Calculated properties

DFT-r2SCAN gives RbNbO3 (P4mm) a density of 4.64 g/cm³, an energy above competing phases of 19 meV/atom and a cohesive energy of 5.85 eV/atom.
DFT-HSE06 predicts that NaZnAs (P63/mmc) has a calculated band gap of 1.2 eV.
As measured, RuSi2 (phase not stated) has a formation enthalpy of -16 kcal/mol (298 K). DFT-r2SCAN predicts that RuSi2 (Fm-3m) has an energy of formation of -0.2 eV per atom.
the Hubbard-I limit (on PBEsol, with multiplets scaled to measurement) predicts that Eu3(PO4)2 (europium(II) phosphate) (R-3m) has a f ion's valence in the Hubbard-I limit of 2.
In experiments on BaCeO3 (tetragonal), the density is 6.363 g/cm³. DFT-PBE predicts that BaCeO3 (barium cerate) (R-3) has a density of 5.73 g/cm³, an energy above competing phases of 46 meV/atom and a cohesive energy of 6.24 eV/atom.
DFT-r2SCAN predicts that Gd2N2H (Cm) has a density of 8.44 g/cm³, an energy above competing phases of 64 meV/atom and a cohesive energy of 5.37 eV/atom.
r2SCAN+rVV10 gives Cs2AgScCl6 (Fm-3m) a net moment of 0.0 μB per atom.
DFT-r2SCAN gives WMnB (P4/m) a largest atomic moment of 2.60 μB, a magnetisation of 0.00 T, a size of the spin polarisation at Fermi level of 0.0 % and a lead of parallel spins over the best other order of -32 meV per magnetic atom.